Computed values

## NbS2 [P-3m1, No. 164]
optB88-vdW results
mean density of states in a window of roughly ±0.2 eV centred on EF: 0.627 states/eV per atom
Fermi velocity averaged over the Fermi surface: 4.244 10⁵ m/s

## PtPd2NiSi4 [Pm], +1% biaxial strain in the (001) plane
DFT (PBE) results
mean density of states in a window of roughly ±0.2 eV centred on EF: 0.286 states/eV per atom
E(ε) − E(0): 1.737 meV/atom
⟨σ∥⟩ (tension positive): 2.144 GPa

## WSiC2 [P3m1, No. 156], ε_biax = -1% in the (0001) plane
DFT (PBE) results
mean density of states in a window of roughly ±0.2 eV centred on EF: 0.402 states/eV per atom
E(ε) − E(0): 3.371 meV/atom
⟨σ∥⟩ (tension positive): -4.729 GPa

## NbMoN2 [P-3m1], -3% uniaxial strain along [0001]
PW91 results
mean density of states in a window of roughly ±0.2 eV centred on EF: 0.383 states/eV per atom

## HfNbB4 [P6/mmm, No. 191]
DFT (r2SCAN) results
mean density of states in a window of roughly ±0.2 eV centred on EF: 0.223 states/eV per atom
G_Hill: 235.9 GPa
isotropic Young's modulus in the Voigt–Reuss–Hill (VRH) scheme: 550.6 GPa
elastic constant C11: 610.8 GPa
elastic constant C12: 101.2 GPa
elastic constant C13: 150.0 GPa
experiment: Nb0.5Hf0.5B2 (alloy, P6/mmm): Young's modulus = 586 GPa (97.4% dense, micro-indentation at 3 N)

## CrTaN2 [R-3m, No. 166]
LAK results
mean density of states in a window of roughly ±0.2 eV centred on EF: 0.466 states/eV per atom
Fermi velocity averaged over the Fermi surface: 5.018 10⁵ m/s
spin polarisation near the Fermi level: 20.35 %
largest local magnetic moment (spin contribution): 2.395 μB

## Hf2Nb2TiC5 [I4mm, No. 107]
SCAN results
mean density of states in a window of roughly ±0.2 eV centred on EF: 0.257 states/eV per atom

## ScMnCo [Imma], +2.25% shear strain between [010] and [001]
DFT (r2SCAN) results
remark: not the ground state
mean density of states in a window of roughly ±0.2 eV centred on EF: 0.797 states/eV per atom
spin polarisation near the Fermi level: -22.53 %
largest local magnetic moment (spin contribution): 1.884 μB

## IrNi3Ge2Si2 [Pm], +1% biaxial strain in the (001) plane
revPBE results
mean density of states in a window of roughly ±0.2 eV centred on EF: 0.303 states/eV per atom
E(ε) − E(0): 1.966 meV/atom
⟨σ∥⟩ (tension positive): 2.301 GPa

## Li2AgPb [F-43m, No. 216]
rev-vdW-DF2 results
mean density of states in a window of roughly ±0.2 eV centred on EF: 0.269 states/eV per atom
Fermi velocity averaged over the Fermi surface: 10.37 10⁵ m/s
G_Hill: 15.66 GPa
isotropic Young's modulus in the Voigt–Reuss–Hill (VRH) scheme: 41.49 GPa
elastic constant C11: 45.65 GPa
elastic constant C12: 36.28 GPa

## HfWN2 [P-6m2, No. 187], under 4 GPa
DFT (PBEsol) results
mean density of states in a window of roughly ±0.2 eV centred on EF: 0.314 states/eV per atom
Fermi velocity averaged over the Fermi surface: 2.874 10⁵ m/s

## ZnSnS2 [P4mm]
SCAN results
mean density of states in a window of roughly ±0.2 eV centred on EF: 0.113 states/eV per atom

## Ba2Ag2PSb [P-6m2, No. 187], lattice fixed to that of Ba2Ag2PAs
optB88-vdW results
remark: doubtful
mean density of states in a window of roughly ±0.2 eV centred on EF: 0.108 states/eV per atom

## HfMoN2 [P-6m2, No. 187], +1.6% strain applied along the [1-100] axis
DFT (PBEsol) results
mean density of states in a window of roughly ±0.2 eV centred on EF: 0.442 states/eV per atom
E(ε) − E(0): 1.442 meV/atom
uniaxial tensile stress (negative in compression): 2.177 GPa

## Si4GeC3 [P-43m], +1% uniaxial strain along [111]
DFT (PBE) results
remark: doubtful
mean density of states in a window of roughly ±0.2 eV centred on EF: 0.112 states/eV per atom

## InSn3 [Fm-3m]
WC results
mean density of states in a window of roughly ±0.2 eV centred on EF: 0.580 states/eV per atom
Fermi velocity averaged over the Fermi surface: 10.71 10⁵ m/s

## KLaHfBiO6 [F-43m]
MS2 results
mean density of states in a window of roughly ±0.2 eV centred on EF: 0.211 states/eV per atom

## NbCrCN [P3m1], on the lattice of NbMoCN
DFT (PBEsol) results
remark: doubtful
mean density of states in a window of roughly ±0.2 eV centred on EF: 0.525 states/eV per atom
Fermi velocity averaged over the Fermi surface: 2.236 10⁵ m/s

## Cs2AgPBr6 [P4/mmm]
WC results
mean density of states in a window of roughly ±0.2 eV centred on EF: 0.152 states/eV per atom

## PtPd2 [P-3m1, No. 164]
DFT (PBEsol) results
mean density of states in a window of roughly ±0.2 eV centred on EF: 2.040 states/eV per atom
Fermi velocity averaged over the Fermi surface: 2.942 10⁵ m/s

## TaSe2 [P63/mmc, No. 194]
optB88-vdW results
mean density of states in a window of roughly ±0.2 eV centred on EF: 0.871 states/eV per atom

## LiAg2Ge [Fm-3m, No. 225]
PW91 results
mean density of states in a window of roughly ±0.2 eV centred on EF: 0.253 states/eV per atom
Fermi velocity averaged over the Fermi surface: 9.916 10⁵ m/s

## γ'-MoC [P63/mmc, No. 194], lattice fixed to that of MoN
DFT-LDA results
mean density of states in a window of roughly ±0.2 eV centred on EF: 0.308 states/eV per atom

## β-Sn [I41/amd], -1.6% uniaxial strain along [110]
PBE+D3(BJ) results
mean density of states in a window of roughly ±0.2 eV centred on EF: 0.466 states/eV per atom
Fermi velocity averaged over the Fermi surface: 12.86 10⁵ m/s
E(ε) − E(0): 1.736 meV/atom
uniaxial tensile stress (negative in compression): -1.182 GPa

## TaGa3 [I4/mmm]
DFT (r2SCAN) results
mean density of states in a window of roughly ±0.2 eV centred on EF: 0.149 states/eV per atom

## Nb2S3Te [P3m1]
DFT (PBE) results
mean density of states in a window of roughly ±0.2 eV centred on EF: 0.940 states/eV per atom

## TaWMoN3 [P3m1, No. 156], ε_biax = +2% in the (0001) plane
DFT (PBE) results
mean density of states in a window of roughly ±0.2 eV centred on EF: 0.490 states/eV per atom
E(ε) − E(0): 15.49 meV/atom
⟨σ∥⟩ (tension positive): 11.91 GPa

## CoNiSn2 [Pnnm]
DFT (PBE) results
mean density of states in a window of roughly ±0.2 eV centred on EF: 0.576 states/eV per atom

## Bi3As [Cm]
AM05 results
remark: doubtful
mean density of states in a window of roughly ±0.2 eV centred on EF: 0.071 states/eV per atom

## ZrLi [P4/nmm, No. 129]
DFT (r2SCAN) results
mean density of states in a window of roughly ±0.2 eV centred on EF: 0.604 states/eV per atom
Fermi velocity averaged over the Fermi surface: 2.977 10⁵ m/s

## HfZrNb2N4 [Pmm2], +2% biaxial strain in the (001) plane
optB88-vdW results
mean density of states in a window of roughly ±0.2 eV centred on EF: 0.436 states/eV per atom

## VZrSe4, sheet
DFT-LDA results
mean density of states in a window of roughly ±0.2 eV centred on EF: 0.607 states/eV per atom
spin polarisation near the Fermi level: 66.38 %
largest local magnetic moment (spin contribution): 0.964 μB